- LiVO2F2 in P21/c: r2SCAN+U cell volume per atom 10.3 Å³ per atom
- tetragonal CsCaSb in #129, start: HSE06: derived from G₀W₀@HSE06 one-shot GW bandgap correction ΔEg on top of HSE06 0.50 eV
- CsSnCl3 in R3m: HSEsol heat of formation -1.52 eV per atom
- Rb4LiCuO4 in C2/m: DFT (r2SCAN) heat of formation -1.19 eV per atom
- CsYZnTe3 in Cmcm: DFT (r2SCAN) cell volume per atom 36.9 Å³ per atom [experiment: volume = 35.46 Å³/atom (153 K, diffraction)]
- orthorhombic KCr3O4 in #47: r2SCAN+U heat of formation -1.78 eV per atom
- triclinic GdBiI5Br in #2: r2SCAN+rVV10 (remark: the magnetic order is undecided) max. atomic moment 6.98 Bohr magnetons, magnetization 0.24 T, energy of the lowest non-ferromagnetic order relative to the ferromagnetic state 0.0 meV per magnetic atom
- tetragonal Zr5V2H13 in #119: DFT (r2SCAN) mass density 5.53 g/cm³, E_compound − E_competing phases 35 meV/atom, cohesive energy per atom 3.91 eV per atom, Fermi-level density of states 0.29 per eV per atom
- BaMnBiF in P4/nmm: r2SCAN+rVV10 max. atomic moment 4.27 Bohr magnetons, magnetization 0.00 T, energy of the lowest non-ferromagnetic order relative to the ferromagnetic state -294 meV per magnetic atom
- tetragonal FeAl2O4 in #141: DFT (r2SCAN) computed min. direct gap 0.78 eV
- hexagonal PTeCl in #186: hybrid DFT (HSE06) computed energy gap 1.52 eV
- perovskite KVF3 in Pm-3m: DFT (PBE) cell volume per atom 14.5 Å³ per atom [experiment: volume = 14.10 Å³/atom (diffraction)]
- orthorhombic Li2MgTiO4 in #33: DFT (r2SCAN) total magnetic moment per atom 0.00 μ_B/atom
- orthorhombic CsMnVSe3 in #63: r2SCAN+rVV10 max. atomic moment 3.89 Bohr magnetons, magnetization 0.00 T, energy of the lowest non-ferromagnetic order relative to the ferromagnetic state -98 meV per magnetic atom
- Sc3CoNi2Sb3 in Imm2: DFT (r2SCAN) computed energy gap 0.00 eV
- hexagonal YNi3Sn2 in #189: DFT (r2SCAN) E_compound − E_competing phases 6 meV/atom